Calculated properties

We ran DFT-HSE06 on 3-fold coordinated V_O with a neighboring Y atom in HfO₂ for Δμ(O) = −2 eV and found that its depth of the first electron is 1.96 eV, its relaxation energy of the first electron is 1.17 eV and its binding energy is 0.747 eV. We ran a hybrid's calculation of manganese's light (HSE06 ΔSCF on r2SCAN+U's structure, scaled to measurement) on LiZn2GaO4 in I-42m and found that its energy of Mn²⁺'s emission is 2.34 eV. When Ce4H(NH2)3N4 in Cm is calculated with DFT-HSE06, the calculated least direct gap is 2.64 eV. When Be ZIF with H at position 2 and H at 4 and 5 is calculated with our DFT code (PBE-D4), the density is 0.767 g/cm³ and the largest sphere that fits is 11.1 Å. We ran VASP (PBEsol with hybrid band edges) on WS2 with 17% WSe2, doped with 10^20.7 cm⁻³ Nb, grown at 1000 °C with anion share 0.9 (remark: an upper limit) and found that its log10 of the compensating charge per cm³ is 12. When Cd2PCl2 in P21/c is calculated with DFT-r2SCAN, the calculated band gap is 1.8 eV. When the Sc₃MgRu₂(001) surface in P4/mmm, no. 123 is calculated with DFT-r2SCAN, the surface energy is 0.8 J/m². We ran PET-MAD corrected by r2SCAN, by classical dynamics on KHgF₃ in Pnma, no. 62 (element: F, temperature: 800, vacancies: 0) (remark: an upper limit) and found that its log10 of F's tracer diffusion coefficient (or its upper limit) at 800 K in the perfect crystal, in dynamics under a potential corrected by DFT is -6.51 cm²/s and its log ionic conductivity of F (or its upper limit) at 800 K in the perfect crystal is -1.50 log₁₀ of S/cm. When wurtzite BeTe in P63mc is calculated with DFT-r2SCAN, the shear modulus is 43 GPa and the Young's modulus is 103 GPa. When the LaPdP(10-12) surface in P6₃/mmc, no. 194 is calculated with DFT-r2SCAN, the surface energy is 1.0 J/m². We ran r2SCAN+rVV10 on the ThN₂H₂(111) surface in Pa-3, no. 205 and found that its ionization potential is 4.5 eV. When the PrAg₂Ge₂(103) surface in I4/mmm, no. 139 is calculated with DFT-r2SCAN, the surface energy is 0.9 J/m². We ran DFT-r2SCAN on HfZrGa₃Bi in Cmcm, no. 63 and found that its density is 9.59 g/cm³, its energy above competing phases is 42 meV/atom, its cohesive energy is 4.29 eV/atom and its states at Fermi level is 0.29 per eV per atom. When Ag deposited at 428 K and 100 ML/s on Pd(100) under +2% strain is calculated with DFT-PBE, the descent barrier is 0.493 eV. When Na₂SrMgV₂O₈ in P-3m1, no. 164 is calculated with DFT-r2SCAN, the electronic permittivity by r2SCAN is 3.22. When Ca₃La₈N₉H₂ in P-1, no. 2 is calculated with r2SCAN+rVV10, the net moment is 0.0 μB per atom. When RbDyO2 in R-3m is calculated with DFT-r2SCAN (remark: 4f moments left out), the net moment is 0.0 μB per atom. We ran our DFT code (r2SCAN) on a sample of GaN with 10^15.7 Mg and 10^19 In dopant atoms per cubic centimeter that was grown at 1400 °C (anion share 1, hydrogen pressure 10^0 bar) before annealing at 850 °C (remark: hydrogen from H2 or its compound with the anion, whichever gives it the lower chemical potential) and found that its Fermi level at 300 K is 0.263 eV and its acceptor level is 0.218 eV. We ran DFT-r2SCAN on AcPdP in P63/mmc and found that its calculated band gap is 0.0 eV. We ran HSE06 multiphonon capture (equal parabolas, linear coupling) plus radiative capture on barium in Al₄Ga₂₆In₆N₃₆ and found that its log10 of the hole capture coefficient is -8.58 cm³/s. When Bi₂O₂S in Pnnm, no. 58 is calculated with DFT-HSE06, the calculated least direct gap is 1.94 eV. We ran DFT-r2SCAN on PdPtF₆ in R-3, no. 148 and found that its net moment is 0.2 μB per atom. As measured, it has a saturation moment per atom of 0.212 μB (LiSbF6 type, 4.2 K, magnetization vs 1/H). When MgI₂ in P-3m1, no. 164 is calculated with DFT-r2SCAN, the electronic permittivity by r2SCAN is 3.58. We ran DFT-r2SCAN on wurtzite LiCl and found that its net moment is 0.0 μB per atom. We ran VASP (LDA) on knock-on displacement of Tl in GaAs at a strain of +2% and found that its displacement threshold is 10.7 eV, its least electron energy that displaces is 620 keV, its energy of the Frenkel pair is 4.93 eV and its pair's relaxation volume is 0.199 Å³. When the (20-21) surface of CaCo3Ru3P4 in P-6m2 is calculated with PET-MAD (on structures that it relaxed, not DFT), the barrier to splitting gaseous N2 by a learned potential, which relaxed the structures is 0.33 eV and the barrier to splitting adsorbed N2 by a learned potential, which relaxed the structures is 1.48 eV. When BaLa₂Cu₂O₆ in I4/mmm, no. 139 is calculated with DFT-r2SCAN, the energy of formation is -2.5 eV per atom. When L12 LaPd₃ in Pm-3m, no. 221 is calculated with DFT-r2SCAN, the density is 10.26 g/cm³, the energy above competing phases is -59 meV/atom, the cohesive energy is 4.88 eV/atom and the states at Fermi level is 0.23 per eV per atom. When CsPdPtGe2 in I4mm is calculated with r2SCAN+rVV10, the energy of formation is -0.2 eV per atom. We ran DFT-r2SCAN on GaSb: GaSb with 2 Si added, and 1 Ga and 2 Sb removed, in charge state −2, structure 8c1900 and found that its energy from the start is -1.14 eV. We ran the study of adsorption in HSE06 (starting from r2SCAN's structures) on the delafossite CuInO₂(01-12) surface in R-3m, no. 166 and found that its adsorption energy of CO by HSE06 is -0.20 eV. When lithium-doped ZnO with a dopant concentration of 10^15.3 cm⁻³, annealed at 950 °C after growth at 1000 °C, an anion share of 1 and a hydrogen partial pressure of 10^0 bar is calculated with VASP (PBEsol with hybrid band edges) (remark: hydrogen from H2 or its compound with the anion, whichever gives it the lower chemical potential), the Fermi level at 300 K is 1.42 eV, the log10 of the solubility per cm³ is 20.61 and the supersaturation is -1.47 eV.